Simulation summary

Task: estimate the PBE+D3 result for the (010) surface of SiGe2N4 (space group P21/m) (7.6 Å film).
Answer: computed band gap 1.03 eV

Q: What does PBEsol give for CsPbBrCl2 perovskite (space group P4/mmm)?
A: The K_0 is 24 GPa.

Task: estimate the PBEsol result for a neutral silicon vacancy in CeCo2Si2 (space group I4/mmm) (25 atoms/cell) (remark: doubtful: the average over energy may be far from the value at the Fermi level itself, and can even change the other way).
Answer: near-Fermi-level density of states (DOS, window half-width ≈ 0.4 eV) 1.438 states/eV per atom

Q: What does PBE give for the Ni2AuAg(010) surface (space group C2/m) (6.9 Å thick film)?
A: The surface formation energy is 1.17 J/m2.

Q: What does LDA give for the IrCoGeSi(100) surface (space group P21) (18.4 Å thick film) (remark: doubtful: it includes the strain energy of another functional's geometry)?
A: The surface formation energy is 2.02 J/m2.

Task: estimate the PBE0 result for Cs4NaLiCo2F12 (space group R3m).
Answer: magnetic moment per atom 0.40 μB/atom

Task: estimate the r2SCAN+rVV10 result for a sheet of YCl (space group R-3m) (1 layer).
Answer: electron work function 4.83 eV

Q: What does PBE give for the (0001) surface of α-Ga2O3 (space group R-3c) (6.8 Å film)?
A: The E_vac − E_VBM is 7.07 eV.

Task: estimate the MACE-MPA-0 (machine-learned potential) result for K3B2Ta2NbO12 (space group Amm2).
Answer: volume 13.6 Å³/atom

Task: estimate the HSEsol result for GeSi11 (space group P3m1).
Answer: computed largest gap near E_F 0.888 eV and computed energy of the lowest unoccupied state relative to the highest occupied state 0.888 eV

Task: estimate the PBE result for Mo substituting for In (site 2 of 3) in In3AlO6 (space group R3) (1 in 12).
Answer: computed largest gap near E_F 1.732 eV and computed energy of the lowest unoccupied state relative to the highest occupied state 0.000 eV

Task: estimate the PBE result for HfGeO4 (space group Cmmm).
Answer: volume 11.3 Å³/atom
Experimentally, HfGeO4 (I41/a) has a volume of 10.34 Å³/atom (diffraction).

Task: estimate the PBE result for the (100) surface of Sr2Pt2Cd (space group Immm) (4.5 Å film).
Answer: near-Fermi-level density of states (DOS, window half-width ≈ 0.2 eV) 0.444 states/eV per atom

Task: estimate the HSE06@PBE result for the (10-10) surface of wurtzite GaP (space group P63mc) (6.7 Å film).
Answer: CBM depth below vacuum 3.48 eV
In experiments on GaP (F-43m), the electron affinity is 3.7 eV.

Q: What does PET-MAD-S 1.6+D3(BJ) (machine-learned potential) give for CaZrS3 (space group R32)?
A: The elastic constant C44 is 34.84 GPa.

Task: estimate the revPBE result for HfWN2 (space group P-6m2).
Answer: near-Fermi-level density of states (DOS, window half-width ≈ 0.2 eV) 0.163 states/eV per atom and Fermi velocity averaged over the Fermi surface 2.637 10⁵ m/s